crystal & space group & system & functional & theoretical Eg [eV] & expt. \\
\hline
GaSe & P-6m2 & - & HSE06@PBE & 1.52 & band gap 2.0 eV (300 K) \\
SnBrI & - & 2D sheet, fixed PbBrI cell & HSE06@PBE & 2.79 & - \\
Co3Cu2 & P-3m1 & +3.6% uniaxial strain along [0001] & DFT (PBEsol) & 0.00 & - \\
Sn3SeO6 & P-1 & +1.6% biaxial strain in the (001) plane & DFT-LDA & 1.60 & - \\
cubic CuRu2P2I2 & #216 & [111] axis strained by +1%, remaining dimensions unchanged & DFT (PBEsol) & 0.00 & - \\
rhombohedral Al2CS & #160 & - & DFT (PBE) & 0.91 & - \\
t-ZrO2 & - & - & DFT (r2SCAN) & 4.57 & band gap 5.8 eV (tetragonal) \\
trigonal Al3P2As & #156 & biaxially strained by -0.8% in the (0001) plane & GW (G₀W₀@LDA) & 1.76 & - \\
Cs2LiInBr6 & Fm-3m & - & hybrid DFT (HSE06) & 2.70 & - \\
SnS2 & - & sheet, +0.75% biaxial strain in its plane & DFT (PBEsol) & 1.51 & - \\
monoclinic AgTaO3 & #15 & - & DFT (r2SCAN) & 2.36 & - \\
SC16 GaAs & - & under biaxial strain of +3% in the (111) plane, other dimensions fixed & DFT (PBEsol) & 0.00 & unstrained GaAs (cubic, F-43m): band gap 1.35 eV \\
tetragonal Sr2ZrSnO6 & #87 & - & LAK & 5.06 & - \\
CuPt-ordered InGaP2 & R3m & +2% biaxial strain in the (0001) plane, other dimensions held & HSE06@PBE & 0.99 & unstrained Ga0.5In0.5P (CuPt-ordered, R3m): band gap 1.85 eV (298 K, ordered alloy, smallest gap observed) \\
SnO & Pmn21 & - & hybrid DFT (HSE06) & 2.07 & SnO (P4/nmm): band gap 0.7 eV \\
cubic C & #227 & biaxially strained by +1% in the (001) plane & GW (G₀W₀@PBE) & 5.18 & unstrained C (diamond, Fd-3m): band gap 5.5 eV (bulk) \\